α-PbO2-type SnO2 (+0.8% biaxial strain in the (001) plane) was studied in HSE06, where its calculated bandgap energy equals 3.04 eV. When SnO2 (Pbcn) is measured, the band gap is 3.74 eV (film, optical transmission). Zn2Hg4Se5Te (space group P3m1) (+3% biaxial strain in the (10-10) plane, other dimensions held) was studied in LDA, where its calculated bandgap energy equals 0.00 eV. Au3V3Nb (space group No. 183) was studied in LDA (remark: not the ground state; doubtful), where its density of electronic states g(E) within roughly 0.4 eV on either side of the Fermi level equals 1.298 states/eV per atom. Within SCAN, CsCl-type CsI (space group No. 221) is found to have a calculated minimum direct band gap of 4.568 eV. Experimentally, it has a band gap of 6.4 eV. ordered ZnSn0.5Si0.5Sb2 (space group No. 82) was studied in r²SCAN+rVV10 (remark: doubtful: it includes the strain energy of another functional's geometry), where its ΔEf equals -0.03 eV atom⁻¹. Within PBEsol, RuTi5 (space group No. 123) (remark: without LO-TO splitting) is found to have a highest optical phonon frequency at Γ of 310 1/cm. Within PBEsol, SnHf3 (space group No. 194) (remark: without LO-TO splitting) is found to have a highest optical phonon frequency at Γ of 162 1/cm. Within MACE-MPA-0 (machine-learned potential), DyCa2O3 (space group No. 164) is found to have a bulk modulus B0 of 106 GPa. Within PBEsol, Ti6N (space group No. 162) is found to have a c33 of 249.3 GPa, a c44 of 63.17 GPa, a Hill-averaged Poisson ratio of 0.289, a polycrystalline longitudinal sound velocity of 6.972 km s⁻¹, a S-wave velocity of the polycrystalline material of 3.796 km s⁻¹ and a Debye characteristic temperature from elastic data of 511.7 K. GaAgZr (space group No. 194) was studied in PBEsol, where its atomic volume equals 17.8 A^3/atom. Sr4PBiO (space group I4mm) was studied in MACE-MPA-0+D3(BJ) (machine-learned potential), where its ΔEf equals -1.61 eV atom⁻¹. chalcopyrite CuInS2 (space group I-42d) (-3% biaxial strain in the (001) plane) was studied in SOGGA, where its strain energy equals 8.922 meV/atom and its average in-plane stress (tensile positive) equals -2.312 GPa. Zr2VSi2 (space group P4/mbm) was studied in PBEsol (remark: without LO-TO splitting), where its highest optical phonon frequency at Γ equals 450 1/cm. Within PBEsol, BiZnK2Cs2P (space group No. 160) is found to have a bulk modulus B0 of 12 GPa. SO2 (space group Aea2) (at 1 GPa) was studied in PET-OMAD-S+D3(BJ) (machine-learned potential), where its lowest zone-center optical phonon frequency (negative if imaginary) equals 65.24 1/cm. Within MS2, Ir2RbAs2 (space group No. 139) (remark: doubtful: it includes the strain energy of another functional's geometry) is found to have a ΔEf of -0.41 eV atom⁻¹. Al4V3 (space group No. 71) was studied in MS-PBEl, where its atomic volume equals 14.6 A^3/atom. MgAl2S4 (space group P-42m) was studied in PBEsol+D3(BJ), where its ΔEf equals -1.36 eV atom⁻¹. Within HISS, PtTi2N (space group No. 166) is found to have a calculated bandgap energy of 0.00 eV. Within HSE06, Bi4MgO8 (space group No. 2) (+1% biaxial strain in the (001) plane) (remark: without LO-TO splitting) is found to have a highest optical phonon frequency at Γ of 584 1/cm. ordered Sc2Si0.5Ge0.5S (space group No. 119) (on the lattice of Y4SiGeS2) was studied in PBEsol (remark: doubtful), where its 300 K lattice-scattering resistivity in the basal plane equals 62.27 micro-ohm cm, its phonon-limited resistivity along the c axis at 300 K equals 55.02 micro-ohm cm, its electron-phonon coupling strength λ equals 0.228 and its 300 K electron mean free path equals 8.885 nm. Ir7Ru (space group No. 225) was studied in mBEEF (remark: doubtful), where its density of electronic states g(E) within roughly 0.2 eV on either side of the Fermi level equals 0.885 states/eV per atom. Within HSE06, MoLiRb2F6 (space group No. 225) (on the lattice of K2LiMoF6) is found to have a calculated bandgap energy of 4.37 eV. Within HSE06, Sn2YCd (space group No. 123) is found to have a density of electronic states g(E) within roughly 0.2 eV on either side of the Fermi level of 0.408 states/eV per atom, an average band velocity magnitude at EF of 7.293 10⁵ m/s, a Hill-averaged shear modulus GH of 21.92 GPa, a VRH Young's modulus of 58.88 GPa, a c11 of 80.20 GPa and a c12 of 59.00 GPa. Zn2MgAl2 (space group I4/mmm) was studied in HSE06, where its lowest zone-center optical phonon frequency (negative if imaginary) equals 103.5 1/cm. Within r2SCAN, ordered In0.25Ga0.75P0.25Sb0.75 (space group No. 25) is found to have a calculated bandgap energy of 0.21 eV. Within AM05, AgScSrS3 (space group No. 63) (remark: doubtful: it includes the strain energy of another functional's geometry) is found to have a ΔEf of -1.45 eV atom⁻¹. AgZrHfMg (space group No. 99) was studied in PBEsol, where its ΔEf equals -0.12 eV atom⁻¹. Al2GaIrSc3Ge2 (space group No. 38) was studied in PBEsol, where its electrical resistivity at 300 K equals 38.9 micro-ohm cm. ordered Ga0.5Al1.5NSb (space group No. 156) was studied in HISS+SOC, where its density of electronic states g(E) within roughly 0.2 eV on either side of the Fermi level equals 0.165 states/eV per atom. ZnBeSi2As4 (space group No. 82) was studied in optB88-vdW, where its calculated bandgap energy equals 1.19 eV. W3Zn (space group Pm-3n) (on the lattice of Nb3Zn) was studied in BEEF-vdW, where its density of electronic states g(E) within roughly 0.2 eV on either side of the Fermi level equals 0.452 states/eV per atom.